Calculations on YNbO₄ (#13) with DFT-PBEsol yield a formation energy from the elements of -3.3 eV atom⁻¹.
With DFT-PBEsol, we obtain for N-site As (AsN) (next to 4 Al) in GaAl₂N₃ (#156) (1 in 12) a lattice parameter a of 3.200 Å, a lattice constant c of 7.830 Å, a ⟨dNN⟩ (dopant site, 4-fold coordination) of 2.228 Å and a volume change per atom of 7.370 %.
Calculations on ordered Mg₀.₂₅Cd₀.₇₅S₀.₂₅Se₀.₇₅ (#160) with SevenNet-l3i5 (machine-learned potential) yield a mean atomic volume of 28 Å3/atom.
Calculations on a sheet of monoclinic InSe (C2/m) (1 layer) with HSE06@PBE yield an E_vac − E_CBM of 3.4 eV. As measured, InSe (layered, R3m) has an electron affinity of 4.45 eV (few layers).
With DFT (LDA), we obtain for In₃Ga₃Se₄Te₂ (#8) a computed lowest direct bandgap of 0.201 eV.
Calculations on Mg-site Cu (CuMg) (8-fold site) in ordered LiMg₀.₇₅Cd₀.₂₅ (#166) (1 in 12) with DFT (LDA) yield an electronic density of states near the Fermi level (within about 0.4 eV) of 0.362 states/eV per atom.
With MACE-MPA-0 (machine-learned potential), we obtain for the (010) face of ordered Sn₀.₅Ge₀.₅O₂ (#65) (6.6 Å film) a surface energy of 0.9 J/m2.
Calculations on Be2Ge2As3P (Pm) with PET-OMat-S (machine-learned potential) yield a mean atomic volume of 20 Å3/atom.